Experimentally, InGaP2 (alloy, F-43m) has a band gap of 1.9 eV (295 K). We ran HSE06+D3 on chalcopyrite InGaP2 [I-42d] and found that its calculated direct band gap is 2.22 eV, its calculated band gap in the presence of spin-orbit coupling is 2.19 eV, its crystal density is 4.64 g/cm³ and its signed distance to the hull of all other phases (positive above) is 10 meV per atom. We ran HSE06 on monoclinic MgN$_2$Ti [P2/c] and found that its calculated direct band gap is 1.58 eV, its crystal density is 4.29 g/cm³ and its signed distance to the hull of all other phases (positive above) is -122 meV per atom. We ran HSE06 on CaBr4 [P-1] and found that its calculated direct band gap is 3.03 eV and its calculated band gap in the presence of spin-orbit coupling is 2.92 eV. We ran HSE06 on tetragonal O$_9$S$_2$Sb$_2$ [P4$_1$2$_1$2] and found that its calculated direct band gap is 5.83 eV. When SrAu2O4 [I41/a] is calculated with HSE06, the calculated direct band gap is 3.27 eV. When rhombohedral Se$_4$Sn$_3$Sr [R$\bar{3}$m] is calculated with HSE06, the calculated direct band gap is 0.45 eV. When Cu2FeSiS4 [Pmn21] is calculated with HSE06, the calculated direct band gap is 2.61 eV. When orthorhombic Al$_2$O$_5$Sr$_2$ [Ima2] is calculated with HSE06, the calculated direct band gap is 4.70 eV, the calculated band gap in the presence of spin-orbit coupling is 4.70 eV, the crystal density is 4.61 g/cm³ and the signed distance to the hull of all other phases (positive above) is 68 meV per atom. We ran HSE06 on KNdO2 [R-3m] (remark: 4f levels left out) and found that its calculated direct band gap is 5.22 eV and its calculated band gap in the presence of spin-orbit coupling is 5.10 eV. We ran HSE06 on orthorhombic O$_8$Si$_2$V$_3$ [Cmce] and found that its calculated direct band gap is 1.77 eV. We ran HSE06 on Sr5As3Cl [P63/mcm] and found that its calculated direct band gap is 1.17 eV. As measured, O4VY (I41/amd) has an optical gap of 4.0 eV (absorption edge, approximate) and a band gap of 3.7 eV (phosphor host, Eu activated). When tetragonal O$_4$VY [I4$_1$/amd] is calculated with HSE06, the calculated direct band gap is 4.49 eV and the calculated band gap in the presence of spin-orbit coupling is 4.49 eV. In experiments on O6SrTa2 (Pnma), the band gap is 4.4 eV (orthorhombic). We ran r2SCANh on alpha-O$_6$SrTa$_2$ and found that its calculated direct band gap is 4.68 eV, its crystal density is 7.68 g/cm³ and its signed distance to the hull of all other phases (positive above) is -30 meV per atom. As measured, MgO3Zn2 (alloy, P63mc) has a band gap of 3.99 eV (film, optical transmission). When orthorhombic MgO$_3$Zn$_2$ [Imm2] is calculated with HSE06, the calculated direct band gap is 3.21 eV. When orthorhombic IrSSb [Pca2$_1$] is calculated with r2SCAN, the calculated direct band gap is 1.83 eV. We ran r2SCANh on rhombohedral BiO$_3$Tl [R3c] and found that its calculated direct band gap is 2.86 eV, its calculated band gap in the presence of spin-orbit coupling is 2.72 eV, its crystal density is 9.90 g/cm³ and its signed distance to the hull of all other phases (positive above) is 33 meV per atom.